Calculated properties

Ga3BP3Sb (Amm2) / hybrid DFT (HSE06) (remark: without LO-TO splitting) / highest phonon wavenumber at q = 0 (without LO–TO splitting): 626 cm⁻¹
PtTa3N (Pm-3m, No. 221) / BEEF-vdW (remark: without LO-TO splitting) / highest phonon wavenumber at q = 0 (without LO–TO splitting): 636 cm⁻¹
Zn2CdTe3 (P31m, No. 157) / DFT (r2SCAN) (remark: without LO-TO splitting) / highest phonon wavenumber at q = 0 (without LO–TO splitting): 181 cm⁻¹
ordered Cd0.25Mg0.75O (Cmmm, No. 65) / DFT (PBEsol) (remark: without LO-TO splitting) / highest phonon wavenumber at q = 0 (without LO–TO splitting): 569 cm⁻¹
Pt3Rb2Te4 (Fmmm, No. 69) / DFT (PBEsol) (remark: without LO-TO splitting) / highest phonon wavenumber at q = 0 (without LO–TO splitting): 195 cm⁻¹
GaCoMn2 (F-43m, No. 216) / DFT (r2SCAN) (remark: doubtful: the run may have ended in a false, metastable or unconverged electronic or spin state; without LO-TO splitting) / highest phonon wavenumber at q = 0 (without LO–TO splitting): 284 cm⁻¹
RuTa5 (C2/m, No. 12) / DFT (PBEsol) (remark: without LO-TO splitting) / highest phonon wavenumber at q = 0 (without LO–TO splitting): 205 cm⁻¹
RuY2Si (P4/mmm, No. 123) / MACE-MPA-0 (machine-learned potential) (remark: without LO-TO splitting) / highest phonon wavenumber at q = 0 (without LO–TO splitting): 205 cm⁻¹
Hf3ZrGe4Sb4 (I4mm), at 3 GPa / DFT (r2SCAN) (remark: without LO-TO splitting) / highest phonon wavenumber at q = 0 (without LO–TO splitting): 227 cm⁻¹
Sn2Pd (Fm-3m, No. 225) / PET-OMAD-S (machine-learned potential) (remark: without LO-TO splitting) / highest phonon wavenumber at q = 0 (without LO–TO splitting): 137 cm⁻¹
ordered CdBr1.5Cl1.5 (C2, No. 5), external pressure of 1.5 GPa / DFT (PBEsol) (remark: without LO-TO splitting) / highest phonon wavenumber at q = 0 (without LO–TO splitting): 265 cm⁻¹
γ-InSe, external pressure of 3 GPa / r2SCAN+D3(BJ) (remark: without LO-TO splitting) / highest phonon wavenumber at q = 0 (without LO–TO splitting): 242 cm⁻¹; vs experiment: InSe (γ (3R), R3m) at ambient pressure: highest zone-centre phonon = 225 cm⁻¹ (single crystal, A1 nonpolar mode, Raman scattering)
Ga3B2As5 (R3m) / SevenNet-l3i5 (machine-learned potential) (remark: without LO-TO splitting) / highest phonon wavenumber at q = 0 (without LO–TO splitting): 653 cm⁻¹
Ag2MgGeSe4 (I-4, No. 82) / PET-MAD-S 1.6 (machine-learned potential) (remark: without LO-TO splitting) / highest phonon wavenumber at q = 0 (without LO–TO splitting): 283 cm⁻¹
hexagonal Pd2Ge (P-62m), -1% biaxial strain in the (0001) plane / PET-OMat-S (machine-learned potential) (remark: without LO-TO splitting) / highest phonon wavenumber at q = 0 (without LO–TO splitting): 230 cm⁻¹
ordered ZrS1.25Se0.75 (Pm, No. 6) / r2SCAN+rVV10 (remark: without LO-TO splitting) / highest phonon wavenumber at q = 0 (without LO–TO splitting): 333 cm⁻¹
SnMg7 (Fm-3m, No. 225) / PET-MAD-S 1.6 (machine-learned potential) (remark: without LO-TO splitting) / highest phonon wavenumber at q = 0 (without LO–TO splitting): 257 cm⁻¹
TaZnLaCaO6 (Cm, No. 8) / SevenNet-0+D3(BJ) (machine-learned potential) (remark: without LO-TO splitting) / highest phonon wavenumber at q = 0 (without LO–TO splitting): 768 cm⁻¹
KBrCl2 (R-3m, No. 166), in the unit cell of RbBrCl2 / DFT (r2SCAN) (remark: without LO-TO splitting) / highest phonon wavenumber at q = 0 (without LO–TO splitting): 268 cm⁻¹
NbInO4 (F-43m, No. 216) / DFT (r2SCAN) (remark: without LO-TO splitting) / highest phonon wavenumber at q = 0 (without LO–TO splitting): 988 cm⁻¹; vs experiment: NbInO4 (P2/c): highest zone-centre phonon = 817 cm⁻¹ (powder, Raman spectroscopy)
CaCu2Sn2 (C2/m), -0.5% uniaxial strain along [001] / hybrid DFT (HSE06) (remark: without LO-TO splitting) / highest phonon wavenumber at q = 0 (without LO–TO splitting): 216 cm⁻¹
SnPtZr (F-43m, No. 216), -1.5% strain applied along the [001] axis / PET-OMAD-S (machine-learned potential) (remark: without LO-TO splitting) / highest phonon wavenumber at q = 0 (without LO–TO splitting): 196 cm⁻¹
3R-WS2 (R3m), at 0.5 GPa / r2SCAN+D3(BJ) (remark: without LO-TO splitting) / highest phonon wavenumber at q = 0 (without LO–TO splitting): 439 cm⁻¹; vs experiment: WS2 (P63/mmc) at ambient pressure: highest zone-centre phonon = 438.3 cm⁻¹ (powder, 300 K, infrared reflectance)
HBr phase III, external pressure of 1 GPa / r2SCAN+D3(BJ) (remark: without LO-TO splitting) / highest phonon wavenumber at q = 0 (without LO–TO splitting): 2245 cm⁻¹